{"formula": "tetragonal Ru2NiPt", "sg": "P4/mmm, No. 123", "xc": "DFT-HSE06", "computed band gap [eV]": 0.00}
{"formula": "CsYIn2Br6", "sg": "R3", "xc": "TASK", "computed band gap [eV]": 4.52}
{"formula": "rhombohedral YLaSbTe", "sg": "R3m, No. 160", "xc": "r2SCAN+SOC", "computed band gap [eV]": 0.00}
{"formula": "α-quartz SiO2", "sg": "P3_221, No. 154", "xc": "DD-RSH-CAM", "computed band gap [eV]": 10.93, "experiment": "optical gap 8.5 eV (the onset of absorption, not the exciton's peak, at 80 K, by optical absorption, on a single crystal)"}